First-principles data

In₆S₇ [P2₁/m, monoclinic] by r²SCAN+rVV10 => formation energy per atom -0.72 eV per atom
Sr(N₃)₂ [Fddd, orthorhombic] by PBE+D3 => formation energy per atom -0.24 eV per atom [expt.: formation enthalpy 8.8 kJ/mol, or 0.013 eV/atom (298 K)]
D8m Cr₅Si₃ by r²SCAN+rVV10 => formation energy per atom -0.21 eV per atom [expt.: formation enthalpy -211.4 kJ/mol (298 K)]
Ba₂YInTe₅ [Cmc2₁, orthorhombic] by r²SCANh => formation energy per atom -1.63 eV per atom
ZrB₁₂ [Fm-3m, cubic] by r²SCAN+D4 => formation energy per atom -0.24 eV per atom
InBr [Cmcm] by optB88-vdW => formation energy per atom -0.75 eV per atom [expt.: formation enthalpy -175 kJ/mol (298 K)]
skutterudite IrSb₃ by hybrid DFT (HSE06) => formation energy per atom -0.50 eV per atom [expt.: formation enthalpy -182 kJ/mol (powder, high-temperature direct synthesis calorimetry)]
V₂GeC MAX phase by optB88-vdW => formation energy per atom -0.51 eV per atom